We ran r²SCAN on a (111)-oriented VMnCoGa surface in #216 and found that its surface energy is 2.0 J/m².
When P in an interstitial position in Bi<sub>4</sub>SiSe<sub>7</sub> in #164 is calculated with r²SCAN+rVV10, against HSE06's band edges, the defect's deepest level, from the nearer band edge is 0.12 eV.
When a (103)-oriented U<sub>2</sub>NiC<sub>3</sub> surface in #62 is calculated with r²SCAN, the work function is 3.4 eV.
We ran r²SCAN+rVV10 on a (0001)-oriented Bi<sub>4</sub>Te<sub>3</sub>S<sub>3</sub> surface in #166 and found that its surface energy is 0.1 J/m².
We ran r²SCAN on Ca<sub>3</sub>MgTe<sub>4</sub> in #166 and found that its bulk modulus is 42 GPa.
We ran r²SCAN on Y<sub>6</sub>MgSi<sub>2</sub>S<sub>14</sub> in #143 and found that its volume is 21 Å³ per atom.
We ran r²SCAN on the (210) surface of LiGa in Fd-3m and found that its surface energy is 0.8 J/m².
When CaTi<sub>2</sub>N<sub>3</sub> in #71 is calculated with r²SCAN, the volume is 12 Å³ per atom.
When the (001) surface of epsilon-Cu3Sn in Pmmn is calculated with r²SCAN, the adsorption energy of O by r2SCAN is 0.92 eV.
We ran r²SCAN on a (101)-oriented ThRu<sub>2</sub>B<sub>2</sub> surface in #70 and found that its surface energy is 2.1 J/m².
When Pb2WO5 (C2/m) is measured, the optical gap is 3.9 eV (at an unstated temperature, by ultraviolet and visible reflectance, on a powder). When Pb2WO5 (C2/c) is measured, the band gap is 3.4 eV (powder, UV/Vis reflectance edge). When Pb<sub>2</sub>WO<sub>5</sub> in #12 is calculated with HSE, the theoretical least direct gap is 4.41 eV, the theoretical band gap with spin-orbit coupling is 4.06 eV, the density is 7.70 g/cm³ and the energy above competing phases is -7 meV/atom.
When Ba2BN2Br in R-3m is calculated with r²SCAN+rVV10, the theoretical band gap is 2.6 eV.
We ran r²SCAN on ZnHfF<sub>6</sub> in #148 and found that its bulk modulus is 13 GPa.
When a (111)-oriented PbBi<sub>3</sub>S<sub>6</sub> surface in #36 is calculated with r²SCAN+rVV10, the surface energy is 0.3 J/m².
When CuZr<sub>24</sub>W<sub>7</sub>N<sub>48</sub> in #8 is calculated with r²SCAN, the bulk modulus is 190 GPa.
When Ca<sub>3</sub>La<sub>2</sub>Ag<sub>3</sub>RhF<sub>18</sub> in #1 is calculated with PBE0, the theoretical band gap is 5.0 eV.